1. AgBiNH (R3m): rev-vdW-DF2 directional harmonic mean hole mass ⟨1/m_h*⟩⁻¹ 0.612 m_0
2. BaSrTi2O6 (Fm-3m), -0.5% uniaxial strain along [110]: r2SCAN (remark: doubtful) directional harmonic mean hole mass ⟨1/m_h*⟩⁻¹ 1.167 m_0
3. MgLaScO4 (I4mm): r2SCAN (remark: doubtful) directional harmonic mean hole mass ⟨1/m_h*⟩⁻¹ 1.881 m_0
4. Sr2TiSnO6 (Fm-3m): r2SCAN (remark: doubtful) directional harmonic mean hole mass ⟨1/m_h*⟩⁻¹ 1.114 m_0
5. Ge2SbS2I3 (Cmcm), at 2 GPa: LDA (remark: doubtful) directional harmonic mean hole mass ⟨1/m_h*⟩⁻¹ 0.851 m_0
6. GaAlO3 (R3c), +0.5% biaxial strain in the (0001) plane: LDA directional harmonic mean hole mass ⟨1/m_h*⟩⁻¹ 1.512 m_0, strain energy E_s 0.646 meV atom⁻¹, avg. in-plane stress (+ = tension) 2.689 GPa
7. ordered Hf0.75Zr0.25S2 (P2/m): WC directional harmonic mean hole mass ⟨1/m_h*⟩⁻¹ 0.619 m_0
8. zinc-blende BeS (F-43m): PBE+SOC directional harmonic mean hole mass ⟨1/m_h*⟩⁻¹ 0.462 m_0
9. OsPAs (Pmn21): PBE directional harmonic mean hole mass ⟨1/m_h*⟩⁻¹ 1.082 m_0, G_H 134.6 GPa, Hill-averaged Young's modulus 325.7 GPa, Poisson's ratio (Voigt–Reuss–Hill average) 0.210, longitudinal acoustic velocity (polycrystalline average) 6.012 km s⁻¹
10. KFeSe2 (C2/c), +0.75% biaxial strain in the (001) plane: LDA directional harmonic mean hole mass ⟨1/m_h*⟩⁻¹ 0.947 m_0, largest on-site spin moment 2.942 Bohr magnetons [experiment: unstrained KFeSe2 (C2/c): ordered moment = 3 μB (powder, for Fe, neutron diffraction)]
11. YInF6 (P4/mmm): LDA (remark: doubtful) directional harmonic mean hole mass ⟨1/m_h*⟩⁻¹ 3.280 m_0
12. Cs2TlBiF6 (Fm-3m): PBEsol directional harmonic mean hole mass ⟨1/m_h*⟩⁻¹ 0.369 m_0